First-principles data

According to PBEsol, Pt2GaSb (Pmn21) has a density of 13.66 g/cm³, a mean distance to the nearest neighbour of 2.583 Å, a lattice constant a of 3.825 Å, a lattice constant b of 6.009 Å, a lattice constant c of 6.152 Å and a mean distance from the Pt site to its 10 nearest neighbours of 2.817 Å.
According to rev-vdW-DF2, MgSnO2 (P4mm) has a density of 4.047 g/cm³, a mean distance to the nearest neighbour of 2.056 Å, a lattice constant a of 3.868 Å, a lattice constant c of 4.799 Å and a mean distance from the Mg site to its 4 nearest neighbours of 2.000 Å.
At the PBE level, ZnAl2O4 spinel (Fd-3m) (-1.6% biaxial strain in the (001) plane) shows a density of 4.522 g/cm³, a mean distance to the nearest neighbour of 1.922 Å, a shortest distance from Zn to its first shell of neighbours of 1.964 Å, a longest distance from Zn to its first shell of neighbours of 1.964 Å and a strain normal to the (001) plane of 1.718 %. When unstrained ZnAl2O4 (Fd-3m) is measured, the density is 4.58 g/cm³ (293 K).
At the PBE+D3(BJ) level, AlB5Sb6 (P-6m2) shows a density of 5.335 g/cm³, a mean distance to the nearest neighbour of 2.305 Å, a lattice constant a of 3.911 Å, a lattice constant c of 19.07 Å and a mean distance from the Sb site to its 3 nearest neighbours of 2.305 Å.
At the PBEsol level, LaRu3Si2 (P6/mmm) (started as P63/mcm) shows a density of 8.417 g/cm³, a mean distance to the nearest neighbour of 2.558 Å, a lattice constant a of 5.623 Å, a lattice constant c of 3.590 Å and a shortest distance from Ru to another atom of 2.420 Å. In the lab, LaRu3Si2 (P6/mmm) shows a = 5.676, c = 3.558 Å (powder XRD at room temperature).
According to PBEsol, rock-salt magnesium sulfide has a density of 2.694 g/cm³, a mean distance to the nearest neighbour of 2.590 Å, a lattice constant a of 5.180 Å and a mean distance from the Mg site to its 6 nearest neighbours of 2.590 Å. In the lab, MgS (Fm-3m) shows a density of 2.66 g/cm³ (calculated from X-ray cell) and a = 5.2 Å (cubic, 298 K).
At the PBE level, Cu2InScO4 (P-3m1) shows a density of 5.326 g/cm³, a mean distance to the nearest neighbour of 1.927 Å, a lattice constant a of 3.302 Å, a lattice constant c of 11.59 Å and a mean distance from the Sc site to its 6 nearest neighbours of 2.152 Å.
At the PBEsol level, cubic double perovskite strontium chromium rhenium oxide (+2.4% biaxial strain in the (110) plane) (remark: doubtful) shows a density of 7.143 g/cm³, a mean distance to the nearest neighbour of 2.081 Å, a shortest distance from Cr to its first shell of neighbours of 1.913 Å, a longest distance from Cr to its first shell of neighbours of 1.968 Å and a strain normal to the (110) plane of -2.095 %.
At the PBEsol level, Ag5CuIn2 (Pmm2) shows a density of 10.11 g/cm³, a mean distance to the nearest neighbour of 2.845 Å, a lattice constant a of 4.678 Å, a lattice constant b of 5.772 Å, a lattice constant c of 5.062 Å and a mean distance from the In site to its 12 nearest neighbours of 2.896 Å.
According to r2SCAN, Ag2BaSnS4 (C2/m) has a density of 5.276 g/cm³, a mean distance to the nearest neighbour of 2.682 Å, a lattice constant a of 12.42 Å, a lattice constant b of 3.974 Å, a lattice constant c of 7.740 Å and a β of the conventional cell of 98.50 °. When Ag2BaSnS4 (orthorhombic, I222) is measured, the density is 4.99 g/cm³ (single crystal, X-ray density).
According to PBE, RuNi2Sn (Fm-3m) has a density of 10.11 g/cm³, a mean distance to the nearest neighbour of 2.620 Å, a lattice constant a of 6.050 Å and a mean distance from the Sn site to its 8 nearest neighbours of 2.620 Å.
At the PBE level, ordered GaAs0.75P0.25 (P-43m) shows a density of 4.831 g/cm³, a mean distance to the nearest neighbour of 2.438 Å, a lattice constant a of 5.685 Å and a mean distance from the Ga site to its 4 nearest neighbours of 2.462 Å.
At the PBE+D3(BJ) level, CdIn2GeO6 (P-6m2) shows a density of 6.335 g/cm³, a mean distance to the nearest neighbour of 2.007 Å, a lattice constant a of 3.515 Å, a lattice constant c of 12.51 Å and a mean distance from the Ge site to its 2 nearest neighbours of 1.796 Å.
According to PBEsol, Ag2SrTa2Te7 (I4/mmm) has a density of 7.352 g/cm³, a mean distance to the nearest neighbour of 2.820 Å, a lattice constant a of 5.472 Å, a lattice constant c of 23.51 Å and a mean distance from the Ag site to its 6 nearest neighbours of 2.866 Å.
According to PBE, nickel disilicide (Fm-3m) (+3% biaxial strain in the (001) plane) has a density of 4.645 g/cm³, a mean distance to the nearest neighbour of 2.374 Å, a shortest distance from Si to its first shell of neighbours of 2.374 Å, a longest distance from Si to its first shell of neighbours of 2.374 Å and a strain normal to the (001) plane of -4.014 %. Experimentally, unstrained NiSi2 (C1 (CaF2 type), Fm-3m) has a density of 4.84 g/cm³.
At the PBEsol level, Fe4Co5Pd (Cmmm) shows a density of 9.047 g/cm³, a mean distance to the nearest neighbour of 2.409 Å, a lattice constant a of 2.823 Å, a lattice constant b of 4.068 Å, a lattice constant c of 19.96 Å and a mean distance from the Pd site to its 14 nearest neighbours of 2.701 Å.
At the PBE level, Mn2HgS3 (Imm2) (no spin) shows a density of 5.872 g/cm³ and a mean distance to the nearest neighbour of 2.243 Å.
According to PBE+D3(BJ), NbSSe (R3m) has a density of 5.738 g/cm³, a mean distance to the nearest neighbour of 2.506 Å, a lattice constant a of 3.359 Å, a lattice constant c of 18.12 Å and a mean distance from the Nb site to its 6 nearest neighbours of 2.530 Å.
At the PBE level, Ti3Ir3GeSi2 (P-6) shows a density of 10.51 g/cm³, a mean distance to the nearest neighbour of 2.507 Å, a lattice constant a of 6.388 Å, a lattice constant c of 3.797 Å and a mean distance from the Ir site to its 12 nearest neighbours of 2.757 Å.
At the PBEsol level, C5SiN8 (R-3m) shows a density of 3.524 g/cm³, a mean distance to the nearest neighbour of 1.446 Å, a lattice constant a of 4.813 Å, a lattice constant c of 14.11 Å and a mean distance from the C site to its first shell of neighbours of 1.705 Å.
According to PBE, ZrVC2 (P4/mmm) has a density of 6.208 g/cm³, a mean distance to the nearest neighbour of 2.208 Å, a lattice constant a of 3.173 Å, a lattice constant c of 4.415 Å and a mean distance from the Zr site to its 6 nearest neighbours of 2.232 Å.
At the PBEsol level, wurtzite gallium phosphide shows a density of 4.163 g/cm³, a mean distance to the nearest neighbour of 2.351 Å, a lattice constant a of 3.832 Å, a lattice constant c of 6.316 Å and a mean distance from the P site to its 4 nearest neighbours of 2.354 Å. As measured, GaP (P63mc) has a = 3.839, c = 6.34 Å (nanostructure, powder X-ray diffraction). As measured, GaP (zincblende, F-43m) has a density of 4.13 g/cm³ (300 K).
At the PBEsol level, filled skutterudite LaFe4P12 (+1% biaxial strain in the (001) plane) shows a density of 5.172 g/cm³, a mean distance to the nearest neighbour of 2.275 Å, a shortest distance from Fe to its first shell of neighbours of 2.223 Å, a longest distance from Fe to its first shell of neighbours of 2.241 Å and a strain normal to the (001) plane of -0.455 %. Experimentally, unstrained LaFe4P12 (Im-3) has a density of 5.08 g/cm³ (X-ray density, X-ray diffraction).
According to rev-vdW-DF2, Ga2B2N3As (P-6m2) has a density of 4.093 g/cm³, a mean distance to the nearest neighbour of 1.815 Å, a lattice constant a of 3.144 Å, a lattice constant c of 13.17 Å and a mean distance from the Ga site to its 3 nearest neighbours of 1.815 Å.
At the PBEsol level, wurtzite indium phosphide shows a density of 4.770 g/cm³, a mean distance to the nearest neighbour of 2.543 Å, a lattice constant a of 4.149 Å, a lattice constant c of 6.809 Å and a mean distance from the P site to its 4 nearest neighbours of 2.545 Å. In experiments on InP (F-43m), the density is 4.78 g/cm³ (single crystal, 298 K). In experiments on InP (P63mc), a = 4.142, c = 6.801 Å (nanostructure, X-ray diffraction).
At the PBE level, Sn4SSeTe2 (C2/m) shows a density of 5.937 g/cm³, a mean distance to the nearest neighbour of 3.028 Å, a lattice constant a of 14.44 Å, a lattice constant b of 4.372 Å, a lattice constant c of 7.567 Å and a β of the conventional cell of 100.0 °.
According to PBE, SrMg2N2 (P-3m1) has a density of 3.716 g/cm³, a mean distance to the nearest neighbour of 2.294 Å, a lattice constant a of 3.640 Å, a lattice constant c of 6.398 Å and a mean distance from the Sr site to its 6 nearest neighbours of 2.760 Å. Experimentally, it has a = 3.622, c = 6.359 Å.
According to PBE, full-Heusler NbFe2Al (-0.75% biaxial strain in the (001) plane) has a density of 7.537 g/cm³, a mean distance to the nearest neighbour of 2.549 Å, a shortest distance from Al to its first shell of neighbours of 2.549 Å, a longest distance from Al to its first shell of neighbours of 2.549 Å and a strain normal to the (001) plane of 0.504 %.
According to LDA, B4Si (R-3m) has a density of 2.669 g/cm³, a mean distance to the nearest neighbour of 1.825 Å, a lattice constant a of 6.136 Å, a lattice constant c of 12.25 Å and a mean distance from the Si site to its first shell of neighbours of 2.083 Å. In experiments on it, the density is 2400 kg/m³ and a = 6.35, c = 12.69 Å (rhombohedral).
At the PBE level, InNiO3 (P4mm) (remark: not the ground state) shows a density of 6.241 g/cm³, a mean distance to the nearest neighbour of 1.952 Å, a lattice constant a of 3.614 Å, a lattice constant c of 4.514 Å and a mean distance from the In site to its 4 nearest neighbours of 2.247 Å.
According to PBE, MgSnO3 (Pm-3m) has a density of 4.862 g/cm³, a mean distance to the nearest neighbour of 2.180 Å, a lattice constant a of 4.026 Å and a mean distance from the Mg site to its 12 nearest neighbours of 2.847 Å.
At the PBEsol level, PbSnSe2 (R-3m) shows a density of 7.343 g/cm³, a mean distance to the nearest neighbour of 2.997 Å, a lattice constant a of 4.259 Å, a lattice constant c of 20.89 Å and a mean distance from the Se site to its 6 nearest neighbours of 3.013 Å.